Q: What does PW91 give for cubic perovskite SrFeO3 [Pm-3m] (spins alternating (001) planes)?
A: The net magnetic moment is 0.00 μB/atom.
In experiments on SrFeO3 (Pm-3m), the saturation moment per atom is 0.7 μB (in a saturating field, 4 K, pulsed-field magnetization along [111]).

Q: What does DFT-LDA give for Be2Hf2AlSb [P-6m2, hexagonal] (+1.6% biaxial strain in the (0001) plane)?
A: The strain normal to the (0001) plane is -1.540 %.